Tl3TaSe4 (space group I-43m)
functional: GW (G₀W₀@PBEsol)
calculated smallest direct gap: 2.945 eV

monoclinic Ca1 Fe1 O6 Si2 (space group C2/c), (100) biaxial strain, ε = +1%
functional: PBEsol
volume: 11.2 Å³/atom
observed: unstrained Ca1 Fe1 O6 Si2 (C2/c): volume 11.27 Å³/atom (298 K, diffraction)

anatase HfO2, at 9 GPa
functional: PBE
hole mass (harmonic mean over directions): 0.984 m_e

tetragonal ordered InP0.5As0.5 (space group P-4m2), (001) biaxial strain, ε = -1.5%
functional: PET-OMAD-S (machine-learned potential)
energy relative to the unstrained cell: 3.003 meV/atom
mean in-plane stress, positive in tension: -1.212 GPa